Fe2CrCSn (space group P4/mmm)
functional: PET-OMat-S (machine-learned potential)
incompressibility: 129 GPa

MgCr2O5 (space group Cmcm), in the unit cell of MgV2O5
functional: PBEsol+U
calculated electronic band gap: 0.00 eV

MgBi2HfO6 (space group R3), [11-20], [0001] shear strain component = +3%
functional: PBEsol
lowest zone-center optical phonon frequency (negative if imaginary): 72.48 1/cm

Ga2SbN2As (space group P3m1)
functional: PET-MAD-S 1.6 (machine-learned potential)
lowest zone-center optical phonon frequency (negative if imaginary): 66.81 1/cm

LiMgH3 (space group R3c), +0.75% shear strain between [11-20] and [1-100]
functional: WC
calculated electronic band gap: 3.87 eV

ZnSiPSb (space group Cc), biaxial ε_∥ = +0.75%, (001) plane
functional: r2SCAN
remark: without LO-TO splitting
highest optical phonon frequency at Γ: 454 1/cm

ordered Sn0.4Si0.1Ge0.5 (space group R3m)
functional: HSE06
cell volume per atom: 27.2 Å^3/atom

CuHf2Sb3 (space group P-4m2)
functional: PET-OMAD-S (machine-learned potential)
cell volume per atom: 21.1 Å^3/atom
lab value: volume 22.03 Å³/atom (diffraction)